According to r2SCAN, Sm₂Fe₄Co₁₃ (space group R3m, rhombohedral) (remark: 4f moments left out) has a maximum atomic magnetic moment μ_max of 3.00 μB, a magnetic polarization J of 1.51 T, an abs(P(E_F)) of 62 % and an energy change from FM to the most stable non-FM ordering of 84 meV per magnetic atom. At the r2SCAN level, Y₃MnNi₈ (space group R3m, rhombohedral) shows a magnetic moment per atom of 0.43 μB/atom. According to r2SCAN, a dilute Rh solute in Zr4GaC3 (space group P63/mmc) has a Rh solution enthalpy of -0.06 eV, a Rh solution enthalpy at saturation of 1.16 eV and a change in supercell volume due to one Rh atom of -2.0 Å3. According to HSE06, HgIn₄Te₃ (space group P4̄3m, cubic) has a theoretical bandgap of 0.00 eV. According to the study of a defect in HSE06 (with r²SCAN's lattice and size correction), a Co interstitial in monoclinic ZrO₂ (space group P2₁/c, monoclinic) has a donor level below the CBM (HSE06) of 0.84 eV, a HSE06 defect acceptor level above the VBM of 4.94 eV and an ionisation energy of the defect's deepest level with respect to the nearer band edge (HSE06) of 2.19 eV. According to r²SCAN+U, Al₂V₄O₉ (space group C2/c, monoclinic) has a V/N of 9.6 Å3/atom. At the RPBE level, the (010) face of Rh₆CuIn₅ (space group Cmmm, orthorhombic) shows an O adsorption energy (RPBE) of 1.248 eV, a ΔE_ads(OOH) at the RPBE level of 3.70 eV and a difference in adsorption energy (O minus OOH) calculated with the RPBE functional of -2.46 eV. At the r2SCAN level, NaTh₄Se₅ (space group I4/mmm, tetragonal) shows a volumetric mass density of 8.60 g/cc, a ΔE vs. competing phases of 16 meV per atom, a cohesive energy of the solid of 5.47 eV/atom and a density of states at the Fermi energy of 0.49 per eV per atom. According to r2SCAN, ScHf₅N₅ (space group C2/m, monoclinic) has a magnetic moment per atom of 0.00 μB/atom. According to r²SCAN+rVV10, La₂PSe (space group R3̄m, rhombohedral) has a formation energy from the elements of -2.13 eV/atom. According to r2SCAN, Pd₄Pt₄Cd (space group I4/mmm, tetragonal) has a V/N of 15.4 Å3/atom. At the HSE06 level, BeO (space group F-43m) shows a V/N of 6.8 Å3/atom. In the lab, BeO (P63mc) shows a volume of 6.90 Å³/atom (diffraction). According to HSE06+D3, scheelite-type NaLaW₂O₈ (space group I4̄, tetragonal) has a V/N of 13.4 Å3/atom. According to r2SCAN, Fe₅AlSi₄ (space group C2/m, monoclinic) (elements: metals) has a lowest energy change on exchanging the positions of two dissimilar atoms of 0.03 eV. At the r2SCAN level, CsCdAuS2 (space group Cmme) shows a volumetric mass density of 5.84 g/cc, a ΔE vs. competing phases of -12 meV per atom and a cohesive energy of the solid of 3.10 eV/atom. According to r2SCAN, the (101) face of La₂S₃ (space group Pnma, orthorhombic) has a r2SCAN E_ads(H₂, molecular) of -0.22 eV. At the an estimate of Ce³⁺'s light (r²SCAN+U ΔSCF and a learned potential's force constants, scaled to measurement) level, Ba5(PO4)3Cl (space group P63/m) shows an estimated photon energy of 5d → 4f emission from trivalent cerium of 3.49 eV. According to band alignment in G0W0 (on r²SCAN's bands), the (100) face of MgCd₂S₃ (space group Cmc2₁, orthorhombic) has an IP (G0W0) of 7.73 eV and a depth of the G0W0 conduction band minimum below the vacuum level at the most stable surface of 4.30 eV. According to r2SCAN, V₃Co₂₀B₆ (space group Fm3̄m, cubic) has a V/N of 9.6 Å3/atom. According to r²SCAN+rVV10, AgIn₃As₂S₂ (space group P4̄m2, tetragonal) has a volumetric mass density of 5.29 g/cc, a ΔE vs. competing phases of 42 meV per atom and a cohesive energy of the solid of 3.36 eV/atom. According to the study of a defect (r²SCAN, against HSE06's band edges), V on Ti's site in pre-perovskite PbTiO3 (space group I4/m) has an energy of formation of the defect with the Fermi energy at the gap centre, in the growth limit that favours it of -0.06 eV. According to r2SCAN, the (0001) face of NaMg₃Ga₈ (space group P3m1, trigonal) has a r2SCAN E_ads(H₂, molecular) of -0.05 eV. At the a learned potential, on slabs that it relaxed and DFT didn't level, K2NiF4-type Sr₂RuO₄ (face: (0 0 1)) shows a Wulff-averaged surface energy from slabs optimized by a machine learning interatomic potential without DFT relaxation of 1.09 J/m2, a relative area of the predominant {hkl} family on the equilibrium crystal shape (ECS), from MLIP-optimized slabs without DFT reoptimization of 41 %, a Wulff shape flatness (MLIP-relaxed slabs, no DFT relaxation) of 1.31, an equilibrium crystal shape (ECS) elongation from MLFF-relaxed slabs without DFT relaxation of 1, a sphericity Ψ of the Wulff construction from slabs optimized with a machine-learned interatomic potential and not with DFT of 0.87 and a {001} contribution to the surface area of the equilibrium crystal shape (ECS), from slabs optimized with an ML potential rather than DFT of 41.1 %. According to r2SCAN, Sc2In3 (space group P4/m) has a V/N of 22.6 Å3/atom.